monoclinic ordered AlP₀.₇₅As₀.₂₅ (Cm, no. 8)
functional: PET-OMat-S (machine-learned potential)
elastic Debye temperature: 487.1 K

hexagonal Co₆MgGe₆ (P6/mmm, no. 191), ε_biax = -1.5% in the (0001) plane
functional: DFT (PBEsol)
lattice constant a: 4.918 Å
lattice constant c: 7.682 Å
density: 8.396 g/cm³
mean distance to the nearest neighbour: 2.420 Å
shortest distance from Ge to its first shell of neighbours: 2.386 Å
longest distance from Ge to its first shell of neighbours: 2.592 Å
experiment: unstrained Co6MgGe6 (P6/mmm): a = 5.071, c = 7.745 Å (diffraction)

trigonal Mo₄WZrN₆ (P3m1, no. 156), uniaxially strained by +1.5% along [11̄00]
functional: r2SCAN meta-GGA
density of states within about 0.4 eV of the Fermi level: 0.411 states/eV per atom
energy relative to the unstrained cell: 3.072 meV/atom
uniaxial stress, positive in tension: 6.621 GPa

hexagonal Ni₂CaSi (P6₃/mmc, no. 194)
functional: DFT (PBEsol)
density of states within about 0.2 eV of the Fermi level: 0.559 states/eV per atom

orthorhombic ordered W₀.₅Mo₀.₅S₃ (Amm2, no. 38), ε_biax = +1.5% in the (001) plane
functional: r2SCAN meta-GGA
density of states within about 0.2 eV of the Fermi level: 0.260 states/eV per atom

Cd2BiCl (R-3m)
functional: PET-OMat-S (machine-learned potential)
remark: without LO-TO splitting
highest zone-center phonon frequency: 92 cm⁻¹

CsCl-type MoTa
functional: DFT-LDA
remark: doubtful: it includes the strain energy of another functional's geometry
energy relative to the Cmmm order: -88.81 meV/atom

cubic Co₂CaSe₄ (Fd3̄m, no. 227)
functional: PET-OMAD-S (machine-learned potential)
remark: without LO-TO splitting
highest zone-center phonon frequency: 281 cm⁻¹

olivine lithium cobalt arsenate
functional: PBE+U
volume: 11 Å³ per atom

orthorhombic ordered W₀.₅Mo₀.₅ (Ama2, no. 40)
functional: SCAN
computed band gap: 0.0 eV

rhombohedral nickel carbonate (NiCO₃) (R3̄c, no. 167), ε_biax = -0.5% in the (0001) plane
functional: DFT (PBE)
computed smallest direct gap: 1.685 eV

monoclinic Ni₂TiZrSi₄ (Pm, no. 6), +4.5% (010) biaxial strain, out-of-plane dimension fixed
functional: DFT (PBEsol)
computed band gap: 0.0 eV